Calculated properties

| Formula | Symmetry | System | Method | Remark | Result | measured |
|---|---|---|---|---|---|---|
| hexagonal CeNi₂Al₃ | P6/mmm, no. 191 | point defect Ce_Ni⁰, 36-atom cell | DFT-HSE06 | - | average DOS within approximately ±0.4 eV of the Fermi level 0.560 states/eV per atom | - |
| orthorhombic niobium-germanium (Nb₃Ge) | Cmcm, no. 63 | - | DFT-r2SCAN | - | E_f -0.3 eV atom⁻¹ | - |
| orthorhombic Cs₂PdAuO₄ | Amm2, no. 38 | point defect Csᵢ⁰, 32-atom cell | rev-vdW-DF2 | - | average DOS within approximately ±0.4 eV of the Fermi level 0.518 states/eV per atom | - |
| trigonal Ga₆P₃AsSb₂ | P3m1, no. 156 | point defect Sn_Sb (site 2 of 2), 1 in 6 | PET-OMat-S (machine-learned potential) | - | energy of substitution 0.5 eV | - |
| orthorhombic AgCu₅ | Amm2, no. 38 | - | DFT-r2SCAN | - | lattice parameter a 4.240 Å; cell length b 2.619 Å; c 13.51 Å; mass density 9.418 g/cm3; mean distance to the closest neighbouring atom 2.521 Å; shortest interatomic distance 2.468 Å | - |
| HfFe4Ge6 | I-42m | - | DFT (LDA) | doubtful: it includes the strain energy of another functional's geometry | E_f -0.4 eV atom⁻¹ | - |
| MnPt5 | Cmmm | (100) surface, 7.7 Å film | DFT-HSE06 | - | magnetic moment per atom 0.9 μB per atom | - |
| tetragonal Mg₂PdBi(1 1 0) | P4/mmm, no. 123 | 9.3 Å film | r2SCAN+SOC | - | surface energy per unit area 0.6 J m-2 | - |
| Pb3SnSSe3 | Pmm2 | P substituting for Se (site 2 of 3), 1 in 12 | BEEF-vdW | doubtful: the cells may differ in a second way, such as a distortion that only some of them made, so their differences needn't come from the stated change | energy of substitution 1.6 eV | - |
| rhombohedral Rb₃K₂CuAs₂ | R-3m, no. 166 | - | GAM | - | E_f -0.1 eV atom⁻¹ | - |
| triclinic barium cadmium pyrophosphate (BaCdP₂O₇) | P-1, no. 2 | - | DFT-r2SCAN | - | lattice parameter a 5.668 Å; cell length b 7.048 Å; c 7.654 Å | - |
| rhombohedral zirconium ditelluride (ZrTe₂) | R-3m, no. 166 | - | r2SCAN+D3(BJ) | - | E_f -1.0 eV atom⁻¹ | ZrTe2 (P-3m1): formation enthalpy = -294.1 kJ/mol (powder, 298.15 K, fluorine combustion calorimetry) |